DFT results

* chalcopyrite BeSnP2: sX-LDA computed smallest direct gap 1.389 eV
* CdCu2SiSe4 (space group I-42m): HISS computed smallest direct gap 2.092 eV, hole mass (harmonic mean over directions) 0.362 m_e
* Ga5AlN6 (space group Pmm2): DFT (LDA) computed smallest direct gap 2.079 eV
* Sc3Se2SF3 (space group R32): DFT-HSE06 computed smallest direct gap 1.969 eV
* chalcopyrite ZnSiSb2, +0.5% biaxial strain in the (100) plane: DFT-HSE06 computed smallest direct gap 1.262 eV, energy relative to the unstrained cell 0.403 meV/atom, mean in-plane stress, positive in tension 0.464 GPa
* Na2Ga2O2SSe (space group Pm), -1% biaxial strain in the (001) plane: DFT-r2SCAN computed smallest direct gap 2.992 eV
* GaAl3N4 (space group R-3m), -1% biaxial strain in the (0001) plane: TPSS computed smallest direct gap 4.231 eV; vs lab value: Al0.75Ga0.25N (alloy, wurtzite, P63mc): band gap 5.25 eV (film, 300 K, deep-UV photoluminescence)
* β-TaNO: DD-r2SCANH computed smallest direct gap 3.463 eV; vs lab value: smallest direct gap 2.67 eV (powder, optical)